Simulation summary

Task: estimate the PBE result for TiVO4 (space group Cmmm) (-1% uniaxial strain along [001]).
Answer: longest distance from O to its first shell of neighbours 2.027 Å and mean transverse strain 0.317 %

Q: What does PW91 give for CaSrRu2O6 (space group Imm2)?
A: The net moment is 0.38 μB/atom.

Task: estimate the r²SCAN result for SnBi (space group I-4m2) (remark: without LO-TO splitting).
Answer: top optical phonon 78 cm-1

Task: estimate the PBEsol result for monoclinic InAuO$_3$ (space group C2/c) (under biaxial strain of -3% in the (010) plane).
Answer: mean electron mass 0.98 m_e

Q: What does PET-MAD-S 1.6 (machine-learned potential) give for trigonal AlGaBP$_3$ (space group P3m1)?
A: The lowest optical phonon at the zone centre (negative if imaginary) is 63.69 cm⁻¹.

Task: estimate the PBEsol result for monoclinic ordered InAl$_{0.5}$Ga$_{0.5}$O$_3$ (space group Cm) (under biaxial strain of -4.5% in the (100) plane).
Answer: lattice constant a 13.40 Å, lattice constant b 3.053 Å, lattice constant c 5.693 Å, density 6.085 g/cm³, mean distance to the nearest neighbour 1.850 Å and shortest distance from O to its first shell of neighbours 1.747 Å

Task: estimate the PBE result for orthorhombic AlInScN$_3$ (space group Imm2) (-1.5% axial strain in the [100] direction).
Answer: theoretical smallest direct gap 1.894 eV

Q: What does PBE give for tetragonal ReCrS$_6$ (space group P4/m) (at 20 gigapascals)?
A: The volume is 17.1 Å³/atom.

Q: What does PBE give for geikielite (TiMgO$_3$) (-3% uniaxial deformation along [11$\bar{2}$0], cell otherwise fixed) (remark: doubtful: the k-points may have missed a band edge, or a crossing of bands)?
A: The mean electron mass is 3.53 m_e.

Q: What does r²SCAN give for orthorhombic SnIn$_3$Cu$_4$ (space group Pmm2) (+1.2% axial strain in the [001] direction) (remark: doubtful)?
A: The energy relative to the unstrained cell is 0.764 meV/atom.

In experiments on FeF2 (P42/mnm), the volume is 12.16 Å³/atom (diffraction).
Task: estimate the PET-OMat-S (machine-learned potential) result for rutile FeF2 (space group P42/mnm).
Answer: volume 12.8 Å³/atom

Task: estimate the PBE result for KFeCr2O8 (space group C2/m) (+2% biaxial strain in the (001) plane, other dimensions held).
Answer: hole mass (harmonic mean over directions) 3.077 m_e, largest spin moment on one atom 3.896 μB, energy relative to the unstrained cell 3.116 meV/atom and mean in-plane stress, positive in tension 1.815 GPa

Task: estimate the r²SCAN result for Hf2ZrTiO8 (space group Cm).
Answer: hole mass (harmonic mean over directions) 2.912 m_e

Task: estimate the SevenNet-l3i5 (machine-learned potential) result for orthorhombic Ni$_2$CoMn (space group Pmmm).
Answer: shear modulus (Hill average) 82.11 GPa and Young's modulus (Hill average) 210.6 GPa

Task: estimate the PBEsol result for Cu3Au-type ZnPt$_3$.
Answer: elastic constant C44 111.4 GPa, Poisson's ratio (Hill average) 0.350, longitudinal speed of sound in a polycrystal 4.379 km/s, transverse speed of sound in a polycrystal 2.102 km/s and elastic Debye temperature 288.3 K

Task: estimate the PBEsol result for cubic AuRb (space group Pm$\bar{3}$m) (-4.5% (001) biaxial strain, out-of-plane dimension fixed).
Answer: mean distance to the nearest neighbour 3.382 Å, shortest distance from Rb to its first shell of neighbours 3.382 Å and longest distance from Rb to its first shell of neighbours 3.382 Å

Task: estimate the MACE-MPA-0 (machine-learned potential) result for hexagonal ZrC (space group P6$_3$mc) (initial space group P63mc, form 2).
Answer: energy relative to the P63mc (form 1) structure 6.92 meV/atom

Task: estimate the vdW-DF-cx result for monoclinic ordered W$_{0.5}$Mo$_{0.5}$SSe (space group Pm) (under biaxial strain of +3% in the (001) plane).
Answer: mean electron mass 0.43 m_e

Task: estimate the PBEsol result for monoclinic PdPtCoFe$_9$ (space group Pm).
Answer: energy of formation 0.02 eV/atom

Q: What does PET-OMat-S (machine-learned potential) give for rhombohedral NbTi$_2$Hf$_2$N$_5$ (space group R3m) (remark: without LO-TO splitting)?
A: The top optical phonon is 546 cm-1.

Measurements on unstrained Sb2Se3 (Pnma) find a smallest direct gap of 1.22 eV.
Task: estimate the PBE0@PBE result for Sb2Se3 (space group Pnma) (-1% biaxial strain in the (100) plane).
Answer: theoretical smallest direct gap 1.844 eV

In the lab, ZnMn3C (Pm-3m) shows an ordered moment of 1.6 μB (cubic, for Mn, ferromagnetic cubic phase, between 233 K and 380 K).
Task: estimate the r²SCAN result for antiperovskite ZnMn$_3$C (space group Pm$\bar{3}$m).
Answer: density of states within about 0.2 eV of the Fermi level 0.470 states/eV per atom, spin polarisation near the Fermi level 2.96 % and largest spin moment on one atom 3.166 μB

Task: estimate the PBEsol+D3 result for trigonal Zn$_3$S$_2$Se (space group P3m1).
Answer: theoretical smallest direct gap 1.292 eV

Measurements on Nb2O5 (phase not stated) find a band gap of 3.4 eV (n-type).
Q: What does WC give for R-Nb$_2$O$_5$ (space group C2/m) (under biaxial strain of +2% in the (001) plane) (remark: doubtful: the result may owe much to the strain of another method's geometry)?
A: The theoretical band gap is 2.23 eV.